r²SCAN predicts that cubic Fe2MnPd (space group Fm-3m) (remark: doubtful) has a volume per atom of 13.4 A^3/atom. HSE predicts that orthorhombic TaWIrNi5 (space group Amm2) has an enthalpy of formation of -0.19 eV/atom. r²SCAN predicts that a sheet of VOCl (+4.8% biaxial strain in its plane) has a largest local magnetic moment (spin contribution) of 1.889 μ_B, a total energy per atom referenced to zero strain of 43.08 meV atom⁻¹ and a mean normal membrane stress (tension positive) of 6.589 N/m. GW (G0W0@PBE) gives zincblende BN a theoretical minimum vertical band gap of 11.00 eV. As measured, BN (hexagonal (layered), P63/mmc) has a smallest direct gap of 6.42 eV (film, 300 K, photocurrent excitation spectroscopy). HSE predicts that cubic KNbO3 (space group Pm-3m) (pressure: 12 GPa) has a m_e* of 0.39 mₑ. MS0 predicts that HfPd6Ge6 (space group P6/mmm) has a theoretical band-gap energy of 0.00 eV. rMS-RPBEl predicts that cubic ordered RbZn0.5Hg0.5F3 (space group Fm-3m) has an enthalpy of formation of -2.07 eV/atom. HSE predicts that Ti6CuRhPt4 (space group Fmmm) has a mean density of states in a window of roughly ±0.4 eV centred on E_F of 0.794 states/eV per atom.